Within r²SCAN+rVV10, SbAsBr5F3 (P1) is found to have a crystal density of 3.94 g/cm³, an energy above the convex hull of competing phases of 57 meV per atom and a cohesive energy of the solid of 2.74 eV/atom. Within DFT-HSE06, thorium triselenide (P21/m) is found to have a calculated direct band gap of 2.11 eV. TlNb2CTe2 (P-3m1) was studied in DFT-r2SCAN, where its crystal density equals 8.41 g/cm³, its cohesive energy of the solid equals 5.01 eV/atom and its total DOS at the Fermi energy equals 0.346 per eV per atom. Within PBEsol+DMFT at 600 K with a fixed double counting, paramagnetic, Heusler ScCo2Sn is found to have a DMFT gap in the paramagnetic phase of 0.0 eV, a m*/m_band (DMFT) of 2.1, a DMFT Sommerfeld coefficient Cel/T per formula unit of 39.2 mJ/(mol K²), a largest equal-time local moment ⟨m_z²⟩^(1/2) from dynamical mean-field theory (DMFT) of 1.44 μB and a largest long-time local moment (z component, paramagnetic DMFT) of 0.5 μB. RbSrBi (P4/nmm) was studied in DFT-HSE06, where its calculated direct band gap equals 1.33 eV and its crystal density equals 4.31 g/cm³. Within DFT-HSE06, Na8O(PO4)2 (R-3) is found to have a calculated direct band gap of 3.75 eV. Rb2AgCuF6 (P4/mbm) was studied in DFT-r2SCAN, where its largest site-resolved magnetic moment equals 0.71 μB, its volume magnetization μ0M equals 0.00 T, its abs((N_↑ − N_↓)/(N_↑ + N_↓)) at EF equals 0.0 % and its ferromagnetic stabilization energy relative to the lowest competing magnetic order equals -21 meV per magnetic atom. Within DFT-r2SCAN, Mn6FeOsIr2 (I41md) is found to have a crystal density of 11.80 g/cm³, an energy above the convex hull of competing phases of 58 meV per atom, a cohesive energy of the solid of 4.87 eV/atom and a total DOS at the Fermi energy of 0.47 per eV per atom. RbGaSi3As4 (Cm) was studied in DFT-r2SCAN, where its compression modulus equals 35 GPa. Within r²SCAN+D4, Cl4O3 (P-1) is found to have a crystal density of 2.12 g/cm³ and an energy above the convex hull of competing phases of 168 meV per atom. Within DFT-HSE06, Tl2NiF6 (Fm-3m) is found to have a calculated direct band gap of 2.28 eV. TlBiO2 (R-3m) was studied in r²SCAN+rVV10, where its volume per atom equals 18 Å³ per atom. K2RuNbO6 (P4/mmm) was studied in DFT-r2SCAN, where its calculated bandgap energy equals 0.2 eV. Within r²SCAN+rVV10, RbBe2F5 (P31m) is found to have a volume per atom of 13 Å³ per atom. Measurements on RbBe2F5 (P1) find a volume of 14.31 Å³/atom (diffraction). Within r²SCAN+rVV10, chromic arsenite (P-31c) is found to have a compression modulus of 49 GPa. barium tellurite (P21/m) was studied in DFT-r2SCAN, where its modulus of rigidity (G) equals 23 GPa and its Young's modulus equals 60 GPa.